Simulation summary

- Ag2AsO6V (P-1), potassium on the silver site (K_{Ag}) (3-fold site), 1 in every 8 substituted: hybrid DFT (HSE06) calculated largest spacing between adjacent energy levels near the Fermi level 2.664 eV, calculated E_LUMO − E_HOMO 2.664 eV
- Sc2In3Ga3N8 (P3m1), neutral In vacancy (site 1 of 3), 48-atom cell: hybrid DFT (HSE06) calculated largest spacing between adjacent energy levels near the Fermi level 0.439 eV, calculated E_LUMO − E_HOMO 0.439 eV, total magnetization of the cell 3 μB, maximum atom-resolved spin moment 0.673 μB
- cubic perovskite Cl3MnTl, copper on the manganese site (Cu_{Mn}), 1 in every 6 substituted: HISS calculated largest spacing between adjacent energy levels near the Fermi level 2.604 eV, calculated E_LUMO − E_HOMO 1.554 eV, total magnetization of the cell 4 μB, maximum atom-resolved spin moment 4.585 μB
- Cd3Mg3S5Se (Pm), neutral vacant cadmium site (Va_{Cd}) (next to 3 S and 1 Se), cell size N_atoms = 24: DFT (r2SCAN) (remark: doubtful: the moment doesn't fit the electron count, so bands are partly filled on this k-mesh) calculated largest spacing between adjacent energy levels near the Fermi level 1.996 eV, calculated E_LUMO − E_HOMO 0.000 eV
- LaVO4 (P21/c), H substituting for O (site 1 of 4), 1 in 16: TASK (remark: doubtful) calculated largest spacing between adjacent energy levels near the Fermi level 3.256 eV; vs measured: undoped LaVO4 (monoclinic monazite, P21/c): band gap 3.5 eV (powder)
- enargite-type Cu3PSe4, gallium on the copper site (Ga_{Cu}) (site 1 of 2), 1 in every 12 substituted: hybrid DFT (HSE06) calculated largest spacing between adjacent energy levels near the Fermi level 0.202 eV, calculated E_LUMO − E_HOMO 0.202 eV; vs measured: undoped Cu3PSe4 (Pmn21): band gap 1.35 eV (optical band gap)
- Al3Ga3P5Sb (Cm), magnesium on the aluminum site (Mg_{Al}) (site 1 of 3), 1 in every 9 substituted: hybrid DFT (HSE06) calculated largest spacing between adjacent energy levels near the Fermi level 1.051 eV, calculated E_LUMO − E_HOMO 0.000 eV
- In2S3 (Fddd): AM05 calculated largest spacing between adjacent energy levels near the Fermi level 0.925 eV, calculated E_LUMO − E_HOMO 0.925 eV; vs measured: In2S3 (β, I41/amd): band gap 2.0 eV (direct)
- Cd2Mg3Se8Zn3 (Pm): DFT (LDA) calculated largest spacing between adjacent energy levels near the Fermi level 1.217 eV, calculated E_LUMO − E_HOMO 1.217 eV
- AsGa5InSb5 (P2), neutral arsenic antisite on the antimony site (As_{Sb}) (site 2 of 3), cell size N_atoms = 24: hybrid DFT (HSE06) calculated largest spacing between adjacent energy levels near the Fermi level 0.365 eV, calculated E_LUMO − E_HOMO 0.365 eV
- AgPSr (P6_3/mmc), arsenic on the phosphorus site (As_{P}), 1 in every 8 substituted: HSE03 calculated largest spacing between adjacent energy levels near the Fermi level 0.664 eV, calculated E_LUMO − E_HOMO 0.664 eV
- Al4InPSb4 (I-4), bismuth on the antimony site (Bi_{Sb}), 1 in every 12 substituted: DD-RSH-CAM calculated largest spacing between adjacent energy levels near the Fermi level 1.736 eV, calculated E_LUMO − E_HOMO 1.736 eV
- hexagonal O3W (P6/mmm), platinum on the tungsten site (Pt_{W}), x_Pt = 16.7%: hybrid DFT (HSE06) calculated largest spacing between adjacent energy levels near the Fermi level 0.851 eV, calculated E_LUMO − E_HOMO 0.000 eV, total magnetization of the cell 2 μB, maximum atom-resolved spin moment 0.632 μB; vs measured: O3W (hexagonal, P6/mmm): optical gap 3.17 eV (nanostructure, hydrothermal nanosheet film grown with 20% ethanol, UV-Vis Tauc plot)
- beta-BaO14P4V2, titanium on the vanadium site (Ti_{V}), 1 in every 4 substituted: DFT (r2SCAN) calculated largest spacing between adjacent energy levels near the Fermi level 2.451 eV, calculated E_LUMO − E_HOMO 0.000 eV
- gamma-MoNa2O4, neutral oxygen self-interstitial (O_{i}), cell size N_atoms = 28: hybrid DFT (HSE06) calculated largest spacing between adjacent energy levels near the Fermi level 4.994 eV, calculated E_LUMO − E_HOMO 4.994 eV; vs measured: undoped MoNa2O4 (Fd-3m): optical gap 4.57 eV (absorption edge from [F(R)hv]^2 plot, UV-Vis diffuse reflectance)
- Ga2Al9InP6Sb6 (Pm), far pair: hybrid DFT (HSE06) calculated largest spacing between adjacent energy levels near the Fermi level 1.111 eV, calculated E_LUMO − E_HOMO 1.111 eV, pair interaction energy (negative = attractive) 0.012 eV
- Pt2CuS4 (P2/m): TASK calculated largest spacing between adjacent energy levels near the Fermi level 0.442 eV, calculated E_LUMO − E_HOMO 0.442 eV
- CoI3 (C2/m), neutral interstitial hydrogen (H_{i}), cell size N_atoms = 32: hybrid DFT (HSE06) calculated largest spacing between adjacent energy levels near the Fermi level 1.394 eV, calculated E_LUMO − E_HOMO 1.394 eV, total magnetization of the cell 1 μB, maximum atom-resolved spin moment 1.005 μB
- AlAs4Ga5P2 (P3m1), neutral vacant phosphorus site (Va_{P}) (site 1 of 2), cell size N_atoms = 36: hybrid DFT (HSE06) (remark: doubtful) calculated largest spacing between adjacent energy levels near the Fermi level 0.358 eV, total magnetization of the cell 1 μB
- Mg3O4V (Cmmm), lithium on the magnesium site (Li_{Mg}) (site 1 of 2), 1 in every 12 substituted: hybrid DFT (HSE06) calculated largest spacing between adjacent energy levels near the Fermi level 0.471 eV, calculated E_LUMO − E_HOMO 0.208 eV, total magnetization of the cell 1 μB, maximum atom-resolved spin moment 2.347 μB
- MgSe2 (Pnnm), neutral vacant magnesium site (Va_{Mg}), cell size N_atoms = 24: hybrid DFT (HSE06) (remark: doubtful: the moment doesn't fit the electron count, so bands are partly filled on this k-mesh) calculated largest spacing between adjacent energy levels near the Fermi level 1.491 eV, calculated E_LUMO − E_HOMO 0.000 eV, total magnetization of the cell 1.25 μB, maximum atom-resolved spin moment 0.110 μB
- PtS (P4_2/m), germanium on the sulfur site (Ge_{S}), 1 in every 16 substituted: B1WC calculated largest spacing between adjacent energy levels near the Fermi level 0.954 eV, calculated E_LUMO − E_HOMO 0.954 eV; vs measured: undoped PtS (P42/mmc): optical gap 0.8 eV (298 K)
- BaCl2O8 (Fddd), phosphorus on the oxygen site (P_{O}) (2-fold site), 1 in every 32 substituted: DSH (remark: doubtful) calculated largest spacing between adjacent energy levels near the Fermi level 4.396 eV
- Cd5S3Se3Zn (R3): TASK calculated largest spacing between adjacent energy levels near the Fermi level 2.177 eV, calculated E_LUMO − E_HOMO 2.177 eV
- CdZnIn4O8 (C2/m), neutral O vacancy (next to 3 In and 1 Zn), 28-atom cell: DD-RSH-CAM calculated largest spacing between adjacent energy levels near the Fermi level 1.708 eV, calculated E_LUMO − E_HOMO 1.708 eV
- La2MoO5 (I4/m): HISS (remark: doubtful) calculated largest spacing between adjacent energy levels near the Fermi level 1.806 eV
- Cs5CuO2Te (P4/mmm), Zn substituting for Cu, 1 in 4: hybrid DFT (HSE06) calculated largest spacing between adjacent energy levels near the Fermi level 1.336 eV, maximum atom-resolved spin moment 0.038 μB
- H4Na2NiO10Se2 (P-1), phosphorus on the oxygen site (P_{O}) (site 4 of 5), 1 in every 20 substituted: DD-r2SCANH calculated largest spacing between adjacent energy levels near the Fermi level 3.520 eV, calculated E_LUMO − E_HOMO 3.520 eV, total magnetization of the cell 5 μB, maximum atom-resolved spin moment 1.830 μB
- InAlPAs (I212121), Ge substituting for Al, 1 in 8: AK13 calculated largest spacing between adjacent energy levels near the Fermi level 1.627 eV, calculated E_LUMO − E_HOMO 0.000 eV
- α-BiFeO3, selenium on the iron site (Se_{Fe}), 1 in every 8 substituted: RS-DDH calculated largest spacing between adjacent energy levels near the Fermi level 1.449 eV, calculated E_LUMO − E_HOMO 0.380 eV, total magnetization of the cell 4 μB, maximum atom-resolved spin moment 3.940 μB
- CrCu2GaO4 (C2/m), zinc on the copper site (Zn_{Cu}), 1 in every 8 substituted: hybrid DFT (HSE06) calculated largest spacing between adjacent energy levels near the Fermi level 1.599 eV, calculated E_LUMO − E_HOMO 0.777 eV, total magnetization of the cell 1 μB, maximum atom-resolved spin moment 2.618 μB; vs measured: CuGa0.5Cr0.5O2 (alloy, rhombohedral delafossite, R-3m): optical gap 3.13 eV (film, 300 K, UV-Vis transmittance)
- AsNbO5 (P4/n), zirconium on the niobium site (Zr_{Nb}), 1 in every 4 substituted: SCAN0 calculated largest spacing between adjacent energy levels near the Fermi level 3.231 eV, calculated E_LUMO − E_HOMO 2.744 eV, total magnetization of the cell 1 μB, maximum atom-resolved spin moment 0.741 μB